Calculated properties

- orthorhombic NaU$_{2}$O$_{2}$Br$_{6}$ (Immm, no. 71): r2SCAN+rVV10 volume 28.8 Å³/atom
- orthorhombic Li$_{2}$BeO$_{2}$ (Iba2, no. 45): HSE06 computed least direct gap 8.06 eV
- mazorite (Ba$_{3}$(PO$_{4}$)$_{2}$): HSE06 computed band gap 7.00 eV
- rhombohedral NaOCN (R3m, no. 160): r2SCAN electronic permittivity by r2SCAN 2.14
- tetragonal ZnCoS$_{2}$ (I-42d, no. 122): r2SCAN largest atomic moment 2.26 μB, magnetisation 0.00 T, lead of parallel spins over the best other order -113 meV per magnetic atom
- rhombohedral Na$_{2}$Ge$_{3}$As$_{2}$O$_{12}$ (R-3, no. 148): r2SCAN volume 10.2 Å³/atom
- monoclinic NbOI$_{3}$ (C2, no. 5): r2SCAN+rVV10 computed band gap 1.00 eV
- ferruccite (NaBF$_{4}$): r2SCAN volume 11.6 Å³/atom; vs experiment: volume = 12.11 Å³/atom (diffraction)
- monoclinic Mn$_{2}$As$_{2}$O$_{7}$ (C2, no. 5): r2SCAN+U net moment 0.00 μB/atom
- hexagonal Ti$_{2}$FeN (P6$_{3}$/mmc, no. 194): r2SCAN shear modulus 69 GPa, Young's modulus 177 GPa
- monoclinic GaPO$_{4}$ (C2, no. 5), gap: HSE06, wavelength: 589, thickness: 500: r2SCAN computed Kane energy of the transition across the least direct gap 0.01 eV
- rhombohedral Mg$_{3}$FeO$_{4}$ (R-3m, no. 166): r2SCAN+U computed band gap 1.74 eV
- tetragonal MgFeF$_{6}$ (P4$_{2}$nm, no. 102): r2SCAN+U largest atomic moment 3.35 μB, magnetisation 0.00 T, lead of parallel spins over the best other order -1 meV per magnetic atom
- tetragonal CaYAlO$_{4}$ (I4mm, no. 107): PBE energy of formation -3.17 eV/atom
- trigonal Ce$_{2}$AsO$_{2}$ (P-3m1, no. 164): r2SCAN shear modulus 61 GPa, Young's modulus 154 GPa
- triclinic C$_{4}$H$_{10}$O$_{3}$Se$_{3}$ (P1, no. 1): r2SCAN+D3 density 2.33 g/cm³
- trigonal AgNiF$_{3}$ (P-31m, no. 162): r2SCAN+U computed band gap 2.20 eV
- tetragonal ThSbN (P4/nmm, no. 129), compare: mixture: BEEF-vdW against the same mixture energy in BEEF-vdW above the mixture of its competing phases -5 meV per atom
- triclinic CuScS$_{2}$ (P1, no. 1): r2SCAN volume 18.3 Å³/atom; vs experiment: CuScS2 (P3m1): volume = 18.40 Å³/atom (diffraction)
- hexagonal Pd$_{6}$Sn$_{2}$As (P-62m, no. 189): r2SCAN density 10.61 g/cm³, energy above competing phases -4 meV/atom, cohesive energy 4.27 eV/atom, states at Fermi level 0.20 per eV per atom
- rhombohedral CoCr$_{3}$S$_{6}$ (R3, no. 146): r2SCAN volume 16.3 Å³/atom
- LaYAu2Ge2 (P-6m2): r2SCAN net moment 0.00 μB/atom
- tetragonal UO$_{2}$(OH) (I4/m, no. 87): r2SCAN+U shear modulus 37.2 GPa, Young's modulus 89.3 GPa
- orthorhombic TeO$_{2}$ (Pca2$_{1}$, no. 29): r2SCAN volume 15.7 Å³/atom; vs experiment: TeO2 (P41212): volume = 14.70 Å³/atom (diffraction)
- trigonal NaCuNb$_{2}$S$_{4}$ (P3m1, no. 156): r2SCAN volume 17.1 Å³/atom
- orthorhombic Cs$_{2}$CaCl$_{4}$ (Cmcm, no. 63): DD-r2SCANH with spin-orbit coupling excess of the least direct gap over the band gap by DD-r2SCANH 0.00 eV
- Au2MnAl (P4/mmm): r2SCAN volume 16.1 Å³/atom
- monoclinic Zn$_{2}$SnSeS$_{3}$ (Cm, no. 8): HSE06 computed least direct gap 2.00 eV, density 4.30 g/cm³
- trigonal HfZrSe$_{2}$S$_{2}$ (P3m1, no. 156): HSE06 computed least direct gap 2.04 eV
- tetragonal ScNbGe (P4/nmm, no. 129): r2SCAN volume 19.0 Å³/atom
- rhombohedral Li$_{4}$CaTe$_{3}$ (R-3m, no. 166): PBE density 3.68 g/cm³, cohesive energy 3.15 eV/atom
- tetragonal BiCdO$_{2}$Cl (P4mm, no. 99): HSE06+D3 volume 19.6 Å³/atom; vs experiment: BiCdO2Cl (P21/m): volume = 18.65 Å³/atom (293 K, diffraction)